| compound | symmetry | system | method | remark | result | observed |
|---|---|---|---|---|---|---|
| IrSb2 | P21/c | (001) surface, 12.2 Å film | r2SCAN | - | average nearest-neighbor distance 2.582 Å; film thickness t from the outermost nuclear positions 10.22 Å; closest atom–atom distance 2.520 Å | - |
| La3As2S | Immm | - | r2SCAN | - | cell length a 4.318 Å; unit cell dimension b 6.101 Å; c-axis length 12.92 Å; calculated density 5.839 g/cm^3; average nearest-neighbor distance 3.048 Å; closest atom–atom distance 3.046 Å | - |
| LaAlTa2O8 | Cm | F substituting for O (site 4 of 8), 6.25% F | HSE06 | doubtful | total spin magnetic moment of the cell 0.000 μB; highest spin moment of any atom 0.000 μB | - |
| ordered Fe2CoSi0.75Ge0.25 | P-43m | - | PBEsol | - | heat of formation -0.36 eV/atom | - |
| Ca2Ag | I4/mmm | - | r2SCAN+SOC | - | DOS near EF (about ±0.2 eV) 0.843 states/eV per atom; average Fermi velocity 4.485 10⁵ m/s | - |
| SrPd | P2_1/m | - | MS0 | - | DOS near EF (about ±0.4 eV) 0.343 states/eV per atom | - |
| SrPd2In | R-3m | - | HSE06 | - | calculated band gap Eg 0.00 eV | - |
| ordered Hf0.5Zr0.5NbN2 | P3m1 | substitutional W impurity at the Nb site (WNb) (site 1 of 2), site fraction 1/8 | r2SCAN+SOC | doubtful: it includes the strain energy of another functional's geometry | substitutional energy 2.35 eV | - |
| Hf6FeGe2 | P31m | neutral interstitial Hf (Hf(i)), calculated in a cell of 27 atoms | HSE06 | - | DOS near EF (about ±0.4 eV) 0.575 states/eV per atom | - |
| Ca3Zn4 | Immm | (010) surface, 11.1 Å film | r2SCAN+rVV10 | - | workfunction 3.23 eV | - |
| RbLiZnO2(100) surface | C2/m | 14.3 Å slab | HSE06 | - | calculated band gap Eg 2.79 eV | - |
| Sn2Zr3Se8 | C2/m | (110) surface, 13.3 Å film | PBEsol | - | specific surface energy 0.39 J m-2 | - |
| Pt2ZnGa2 | P-3m1 | Ag substituting for Pt, 16.7% Ag | HISS | - | DOS near EF (about ±0.4 eV) 0.201 states/eV per atom | - |
| half-Heusler UNiSn | - | - | HSE06 | - | DOS near EF (about ±0.4 eV) 1.073 states/eV per atom; electron spin polarization in an energy window around EF 79.45 %; highest spin moment of any atom 1.979 μB | - |
| Ti2Fe | I4/mmm | - | HSE06 | - | DOS near EF (about ±0.2 eV) 0.711 states/eV per atom; average Fermi velocity 3.435 10⁵ m/s | - |
| VPtB | Cmcm | (001) surface, 7.3 Å film | mBEEF | - | workfunction 4.68 eV | - |
| TaW3Mo4 | Pmmm | neutral Ta vacancy (VTa), calculated in a cell of 32 atoms | r2SCAN | - | mean outward NN displacement Δr around the defect -0.033 Å; displacement d_max of the most displaced host atom 0.038 Å | - |
| LaAuCu4 | F-43m | - | WC | - | DOS near EF (about ±0.4 eV) 0.453 states/eV per atom | - |
| TaP | I41md | Nb substituting for Ta, 5.56% Nb | B3PW91 | doubtful | calculated widest gap in the density of states around EF 0.399 eV; calculated gap between the highest occupied and lowest unoccupied levels 0.399 eV | undoped TaP (I41md): band gap 0 eV (metallic, no gap) |
| BaPtIrGe2 | I-4m2 | - | N12 | - | DOS near EF (about ±0.4 eV) 0.465 states/eV per atom | - |
| MoCoNi2Si5(100) surface | Imm2 | 7.6 Å slab | PBEsol | - | specific surface energy 1.78 J m-2 | - |
| KCdCO3F | P-6c2 | - | DD-RSH-CAM | - | calculated widest gap in the density of states around EF 8.156 eV; calculated gap between the highest occupied and lowest unoccupied levels 8.156 eV | KCdCO3F (P-6m2): optical gap 5.46 eV (powder, UV-vis diffuse reflectance) |
| FeZn2 | Cmcm | - | PBEsol | - | DOS near EF (about ±0.2 eV) 0.405 states/eV per atom; electron spin polarization in an energy window around EF -20.20 %; highest spin moment of any atom 2.272 μB | - |
| ZrCuGa(100) surface | Pnma | 6.5 Å slab | LDA | - | workfunction 4.81 eV | - |
| Ti3ZnC2 MAX phase | - | substitutional Zr impurity at the Ti site (ZrTi) (3-fold site), site fraction 1/24 | PBEsol | - | substitutional energy 0.28 eV | - |
| La2Cu3Si | P6_3/mmc | neutral Cu vacancy (VCu), calculated in a cell of 36 atoms | HSEsol | - | DOS near EF (about ±0.4 eV) 0.341 states/eV per atom | - |
| CoPd2Ni(11-20) surface | R3m | 5.3 Å slab | r2SCAN | - | DOS near EF (about ±0.2 eV) 0.701 states/eV per atom; electron spin polarization in an energy window around EF -60.05 %; highest spin moment of any atom 2.261 μB | - |
| Ag2GeS3 | Cm | Ru substituting for Ag, 1 in 12 | r2SCAN | - | cell length a 7.115 Å; unit cell dimension b 11.54 Å; c-axis length 6.390 Å; ⟨d⟩ from the doped site to its 4 NNs 2.310 Å; volumetric strain based on volume per atom -2.341 % | - |
| SrMgHfPt2(100) surface | I-4m2 | 8.7 Å slab | r2SCAN | - | workfunction 3.35 eV | - |
| ordered Sn0.0625Ge0.125Si0.8125 | P-42m | - | B1WC | - | calculated widest gap in the density of states around EF 0.984 eV; calculated gap between the highest occupied and lowest unoccupied levels 0.984 eV | - |
| pyroxene-type BiGaO3(001) surface | - | 19.8 Å slab | PBEsol | - | VBM depth below vacuum 4.89 eV | - |
| Al6AsSb5(100) surface | C2 | 12.9 Å slab | r2SCAN | - | electron affinity χ 4.15 eV | - |